First-principles data

tetragonal MoO₂, initially in the rutile phase by DFT (PBEsol) (remark: doubtful: it includes the strain energy of another functional's geometry) → energy of formation -1.79 eV/atom; vs measured: formation enthalpy = -130 kcal/mol (tetragonal, TiO2 type, 298 K)
TiLaO₃ [P3m1, #156] by DFT (PBE) → density of states at the Fermi level 0.460 states/eV per atom, spin polarisation near the Fermi level 99.87 %, largest spin moment on one atom 0.751 μB; vs measured: TiLaO3 (orthorhombic, Pnma): ordered moment = 0.45 μB (for Ti, 10 K)
FeSrNO₂ [P4/mmm, #123], under 5 GPa pressure by DFT (PBEsol) → net moment 0.38 μB/atom
ordered Zr₀.₅Ti₀.₅SeTe [P2/m, #10], biaxially strained by -0.8% in the (001) plane by PBE+D3(BJ) → volume 24.3 Å³/atom
Ga₂Sr [P6/mmm, #191], -4.5% [11̄00] uniaxial strain by PET-MAD-S 1.6 (machine-learned potential) → lowest optical phonon at the zone centre (negative if imaginary) 91.13 cm⁻¹
hexagonal Ni₂Si by DFT (LDA) → density of states within about 0.2 eV of the Fermi level 0.575 states/eV per atom
CoRu₁₁ [Pmm2, #25] by DFT (PBE) → lattice constant a 2.714 Å, lattice constant b 12.77 Å, lattice constant c 4.684 Å, density 11.98 g/cm³, mean distance to the nearest neighbour 2.627 Å
chalcopyrite GaAgSe₂ by DFT (r2SCAN) → volume 25.0 Å³/atom; vs measured: volume = 24.26 Å³/atom (diffraction)
Ge₂As₂Te₅ [P3̄m1, #164] by DFT (PBE) → mean electron mass 0.08 m_e
cubic ZrBaO₃, under 4.5 GPa pressure by DFT (LDA) (remark: without LO-TO splitting) → top optical phonon 558 cm-1; vs measured: ZrBaO3 (cubic perovskite, Pm-3m) at ambient pressure: highest zone-centre phonon = 516 cm⁻¹ (single crystal, infrared reflectivity with Kramers-Kronig analysis)
ordered Al₀.₅In₁.₅NAs [Pm, #6] by DFT (PBEsol) → volume 18.9 Å³/atom
Al4TeSeS2 [P3m1], P3m1 order with 12% unlike pairs by PBE+D3(BJ) → volume 24.3 Å³/atom
Nb₂PbBaO₆ [P4/mmm, #123] by SevenNet-l3i5 (machine-learned potential) → energy of formation -2.34 eV/atom
WReSe2Te2 [P-6m2] by DFT (PBEsol) (remark: doubtful: it includes the strain energy of another functional's geometry) → energy of formation -0.10 eV/atom
Si₂GeO₆ [C222, #21], -1% [100] uniaxial strain by DFT (PBEsol) → energy relative to the unstrained cell 0.554 meV/atom, uniaxial stress, positive in tension -1.174 GPa
Si₂N₂O [Cmc2₁, #36], biaxially strained by +2.4% in the (001) plane by HSE06@PBE → calculated band gap 6.17 eV
PbBaCs₂Cl₆ [P4/mmm, #123], under 2 GPa pressure by DFT (PBE) → lattice constant a 5.731 Å, lattice constant c 11.44 Å, density 3.637 g/cm³, mean distance to the nearest neighbour 3.056 Å, shortest distance from Pb to its first shell of neighbours 2.774 Å, longest distance from Pb to its first shell of neighbours 2.865 Å
ordered Ga₀.₅Sc₀.₂₅In₀.₂₅N [P2/m, #10] by MACE-MPA-0 (machine-learned potential) → energy of formation -0.40 eV/atom
ZnKP [P6₃/mmc, #194], biaxially strained by +2% in the (0001) plane by DFT (PBE) → strain normal to the (0001) plane -0.735 %
FeBi₂ScO₆ [R3, #146] by DFT (PBE) → volume 13.6 Å³/atom
ordered Hf₀.₂₅Ti₀.₂₅Zr₀.₅O₂ [I4̄2m, #121], +2.25% (001) biaxial strain, out-of-plane dimension fixed by PBEsol+U → energy relative to the unstrained cell 18.62 meV/atom, mean in-plane stress, positive in tension 11.67 GPa
AlRuLa₂O₆ [I4/m, #87] by DFT (PBEsol) → lattice constant a 5.412 Å, lattice constant c 7.809 Å, density 7.286 g/cm³, mean distance to the nearest neighbour 2.015 Å, shortest distance from Ru to its first shell of neighbours 2.016 Å, longest distance from Ru to its first shell of neighbours 2.026 Å
theta-Ga₂Cu [P4/mmm, #123], biaxially strained by -2.25% in the (001) plane by DFT (PBE) (remark: doubtful) → energy relative to the unstrained cell 6.842 meV/atom
Se [Pm3̄m, #221] by PBE+D3(BJ) → bulk modulus 80 GPa; vs measured: Se (phase not stated): bulk modulus = 9.1 GPa (298 K, isothermal)